Calculated properties

Si2O3F2 (space group P321, trigonal) | QSGW with the vertex | band gap by QSGW with the vertex 11.69 eV | least direct gap by QSGW with the vertex 11.89 eV
CrHf3N5 (space group Cm, monoclinic) | DFT (r2SCAN) | density 10.57 g/cm³ | energy above competing phases 31 meV/atom | cohesive energy 6.79 eV/atom
TiTa2O7 (space group P2_1/c, monoclinic), no spin | r2SCAN+rVV10 | volume 11.3 Å³ per atom
ZnInHfN3 (space group P2_1, monoclinic) | DFT (r2SCAN) | volume 14.1 Å³ per atom
ScFeC (space group P4_2/mmc, tetragonal) | DFT (r2SCAN) | largest atomic moment 1.85 μB | magnetisation 0.00 T | size of the spin polarisation at Fermi level 0.00 % | lead of parallel spins over the best other order -196 meV per magnetic atom
vanadium dioxide (space group Pca2_1, orthorhombic) | r2SCAN+U | bulk modulus 234 GPa; vs expt.: VO2 (monoclinic M1, P21/c): bulk modulus 194 GPa (single crystal, 300 K, single-crystal XRD equation of state)
Ag3SbS4 (space group I-42m, tetragonal) | r2SCAN+rVV10 | volume 23.8 Å³ per atom
MnRh3Sb4 (space group C2/c, monoclinic) | r2SCAN+rVV10 | density 9.08 g/cm³ | cohesive energy 4.47 eV/atom | states at Fermi level 0.50 per eV per atom
Ir4Si3 (space group Ia-3d, cubic) | DFT (r2SCAN) | density 14.67 g/cm³ | energy above competing phases 122 meV/atom | cohesive energy 6.64 eV/atom | states at Fermi level 0.28 per eV per atom
Sr2YGaO5 (space group P4/nmm), no spin | r2SCAN+U | density 5.42 g/cm³
Ga2RuO7 (space group P1, triclinic) | r2SCAN+rVV10 | density 5.24 g/cm³ | energy above competing phases 48 meV/atom | cohesive energy 4.68 eV/atom | states at Fermi level 0.03 per eV per atom
Co4Rh5Pt (space group Amm2, orthorhombic) | DFT (PBEsol) | density 12.34 g/cm³ | energy above competing phases 84 meV/atom | states at Fermi level 1.29 per eV per atom
TaRhZn (space group Cmmm, orthorhombic) | DFT (r2SCAN) | magnetic moment 0.00 μB per atom
disulfur dinitride (space group P2_1/c, monoclinic) | HSE06+D3 | computed least direct gap 4.14 eV | density 2.32 g/cm³ | energy above competing phases 761 meV/atom; vs expt.: density 2.22 g/cm³ (288 K)
Ca7B2 (space group P4/mmm, tetragonal) | DFT (r2SCAN) | formation energy -0.11 eV per atom
Cu2RuO5 (space group P-1) | DFT (r2SCAN) | largest atomic moment 0.94 μB | magnetisation 0.00 T
Zr8MnRu3O2 (space group R-3m, rhombohedral) | DFT (r2SCAN) | volume 16.9 Å³ per atom
Sr4CuO5 (space group Immm) | hybrid DFT (HSE06) | largest atomic moment 0.64 μB | magnetisation 0.00 T
Cu2IrMoRe2S8(100) surface (space group I-42m, tetragonal) | DFT (r2SCAN) | surface energy 0.81 J/m²
wurtzite manganese selenide | DFT (r2SCAN) | lead of the best altermagnetic order over the best other -35.7 meV per magnetic atom
CaLa3Mg5 (space group P-3m1, trigonal) | DFT (r2SCAN) | density 3.51 g/cm³ | energy above competing phases 14 meV/atom | cohesive energy 2.61 eV/atom | states at Fermi level 0.82 per eV per atom
Co5Al2Te3 (space group P6_3mc, hexagonal) | r2SCAN+rVV10 | formation energy -0.23 eV per atom
TaW2Ge (space group P4/mmm, tetragonal) | DFT (r2SCAN) | volume 16.0 Å³ per atom
Ba4Bi2O9(111) surface (space group P2_1/c, monoclinic) | DFT (r2SCAN) (remark: may be polar) | surface energy 0.74 J/m²
niobium oxyphosphate (space group I-4m2, tetragonal) | DFT (r2SCAN) | density 4.12 g/cm³ | energy above competing phases 35 meV/atom | cohesive energy 6.07 eV/atom
orthorhombic lanthanum dititanate (space group Cmc2_1, orthorhombic) | DFT (r2SCAN) | shear modulus 71 GPa | Young's modulus 183 GPa
MnTi3N3 (space group P4/nmm, tetragonal), double counting: fixed, bands: pbesol, kelvin: 600 | PBEsol+DMFT at 600 K with a fixed double counting, paramagnetic | paramagnet's gap by DMFT 0.0 eV | mass enhancement by DMFT 1.80 | electronic heat capacity coefficient γ by DMFT, per formula unit 13.1 mJ/(mol K²) | paramagnet's largest lasting local moment along one axis by DMFT 1.26 μB | largest instantaneous local moment along one axis by DMFT 2.43 μB
Ti2MnCo(110) surface (space group Fm-3m, cubic) | DFT (r2SCAN) | work function 4.47 eV
magnesium metaborate (space group C2/c, monoclinic), ion: Mg, by: vacancy, directions: 1 | a search for hops corrected in HSE06 (with a learned potential, which alone relaxed some or all structures) (remark: here with no correction for the supercell's size) | migration barrier for Mg by vacancies along the easiest path, by HSE06 0.79 eV
Cs4SnGe8 (space group P1, triclinic) | DFT (r2SCAN) | density 4.04 g/cm³ | energy above competing phases 13 meV/atom | cohesive energy 3.05 eV/atom
RuOs2O6(102) surface (space group P4_2/mnm, tetragonal) | DFT (r2SCAN) | surface energy 1.88 J/m²
Tl2UO6 (space group P321) | r2SCAN+rVV10 | bulk modulus 129 GPa